Simulation summary

D019 Fe3Ge, under biaxial strain of -2.4% in the (0001) plane; PBEsol+DMFT; largest lasting moment of a d shell in the paramagnet 1.223 μB; largest instantaneous moment of a d shell 2.058 μB; mass enhancement of the quasiparticles 3.078
C3H5I5NNb (space group Pna21); optB88-vdW (remark: doubtful: it includes the strain energy of another functional's geometry); formation energy -0.4 eV per atom
TaNbZr2Se6Te2 (space group P3m1); rVV10; volume 26 Å³ per atom
LiSc2NbO6 (space group R3); DFT (PBEsol) (remark: doubtful); hole mass (harmonic mean over directions) 3.309 m_e
Ti3MoRu2 intermetallic (space group P4/mmm); DFT-LDA; formation energy -0.5 eV per atom
CsIO3 (space group R3m), under biaxial strain of -0.8% in the (0001) plane; DFT (PBEsol); lowest optical phonon at the zone centre (negative if imaginary) 82.23 cm⁻¹
NbO2 (niobium oxide) (space group I41/amd), under biaxial strain of -3% in the (001) plane; r2SCAN meta-GGA; volume 11 Å³ per atom [measured: unstrained NbO2 (I41/a): volume 11.69 Å³/atom (diffraction)]
Nb2WIrO8 (niobium tungsten iridium oxide) (space group Imm2); MS1; volume 11 Å³ per atom
YScS (yttrium scandium sulfide) (space group P4/nmm); PET-MAD-S 1.6 (machine-learned potential); volume 21 Å³ per atom
BaAsBS4 (space group C2/m); DFT (PBEsol); volume 24 Å³ per atom
MnPd3Co3Pt intermetallic (space group P4mm); PET-OMat-S (machine-learned potential); shear modulus (Hill average) 67.31 GPa; Young's modulus (Hill average) 174.3 GPa; elastic constant C11 194.8 GPa; elastic constant C12 119.3 GPa; elastic constant C13 112.8 GPa; elastic constant C33 196.5 GPa
TiTaCo2Al4 intermetallic (space group Pmm2), under biaxial strain of +0.75% in the (010) plane; DFT (PBEsol); computed band gap 0.0 eV
WSn4C5 (tungsten tin carbide) (space group P3m1); r2SCAN meta-GGA; volume 15 Å³ per atom
Al2Ge2O7 (space group C2/m), at a pressure of 9 GPa; MACE-MPA-0+D3(BJ) (machine-learned potential); bulk modulus 205 GPa
ScSiSe3 (space group R-3), under biaxial strain of +4.5% in the (0001) plane; r2SCANh; computed band gap 2.2 eV
LuTaO4 (space group I41/a); DFT (PBEsol); hole mass (harmonic mean over directions) 1.870 m_e
Al6Se5S (space group P3m1), under biaxial strain of -3% in the (0001) plane; HSE06+D3; strain normal to the (0001) plane 1.524 %
TlAuSe (space group Cmcm); MS2 (remark: doubtful: it includes the strain energy of another functional's geometry); formation energy -0.1 eV per atom
Li2RhGa intermetallic (space group F-43m), under biaxial strain of -2.4% in the (001) plane; N12 (remark: doubtful: the differences between the cells may be largely numerical noise or rounding; without LO-TO splitting); highest zone-center phonon frequency 515 cm⁻¹
Hf2W2N3 (hafnium tungsten nitride) (space group Imm2); LAK; computed band gap 0.0 eV
C16H2Br2F10N4 (space group P-1), at a pressure of 6 GPa; DFT-LDA; hole mass (harmonic mean over directions) 1.938 m_e
thortveitite-type Zn2V2O7, applied [010]–[100] shear of +5.4%; HSE06+BSE; binding energy of the lowest direct exciton 1.118 eV; energy of the lowest bright exciton 2.939 eV; refractive index at 589 nm with excitons 2.226
15R-SiC, uniaxial strain ∥ [1-100]: -1.6%; GFN1-xTB (tight binding); hole mass (harmonic mean over directions) 1.025 m_e; energy relative to the unstrained cell 3.216 meV/atom; uniaxial stress, positive in tension -5.702 GPa [measured: unstrained SiC (4H, P63mc): hole mass 1 m_e (density-of-states)]
LaInZnTeSe2 (space group Pm); r2SCAN meta-GGA; lattice constant a 9.335 Å; lattice constant b 4.324 Å; lattice constant c 9.896 Å; density 5.165 g/cm³; mean distance to the nearest neighbour 2.807 Å; β of the conventional cell 103.3 °